Formula; Space group; Case; Method; Remark; Result; experimental value
Al8RhNi7; Fd-3m, cubic; far pair; DFT-HSE06; doubtful: it includes the strain energy of another functional's geometry; pair association energy (negative favors association) 0.043 eV; -
Mo5NbTi2; I4/mmm, tetragonal; neutral molybdenum antisite on the niobium site (Mo_{Nb}), 32-atom cell, from the pure elements; AM05; doubtful: it includes the strain energy of another functional's geometry; energy of formation 0.0 eV; -
La2H2Cl3I; P3m1, trigonal; neutral fluorine in an interstitial position (F_{i}), 32-atom cell, from the pure elements; SevenNet-l3i5+D3(BJ) (machine-learned potential); -; energy of formation -3.1 eV; -
MgCa3O4; Cmmm, orthorhombic; indium dopant on a magnesium site (In_{Mg}), 1 in 4; DFT-PBEsol; -; "calculated largest energy gap near the Fermi level 2.545 eV; calculated electronic gap between occupied and empty levels 0.000 eV"; -
Co4ZrGe6; I-42m, tetragonal; -; DFT-PBEsol; -; calculated energy band gap 0.0 eV; -
InPd3Mg4; P4/mmm, tetragonal; neutral indium antisite on the palladium site (In_{Pd}) (site 1 of 3), 32-atom cell; HSE12; -; density of states within about 0.4 eV of the Fermi energy 0.254 states/eV per atom; -
Y5SbSe4; C2/m; P substituting for Se (site 2 of 2), 1 in 20; DFT-r2SCAN; -; "lattice parameter a 7.185 Å; b lattice parameter 20.64 Å; length of lattice vector c 4.143 Å; average distance from the dopant site to its 6 nearest neighbors 2.745 Å; relative change in volume per atom -0.039 %"; -
Ag2CaLi2As2(10-11) slab; R-3m, rhombohedral; 3.7 Å film; SCAN+rVV10; doubtful: it includes the strain energy of another functional's geometry; surface energy 1.1 J/m2; -
Cu3AsS4; P-43m, cubic; -; DFT-r2SCAN; -; density of states within about 0.4 eV of the Fermi energy 0.347 states/eV per atom; -
Hf2Zr2S5Te3; Pm; sheet, 3 layers; r²SCAN+D3(BJ)-ATM; doubtful; work function 5.1 eV; -
VSn2; I4/mcm; -; DFT-r2SCAN; -; mean atomic volume 20 Å^3/atom; VSn2 (Fddd): volume = 20.24 Å³/atom (diffraction)
CoLaSb2(100) slab; P4/nmm, tetragonal; 8.7 Å film; WC; -; work function 3.5 eV; -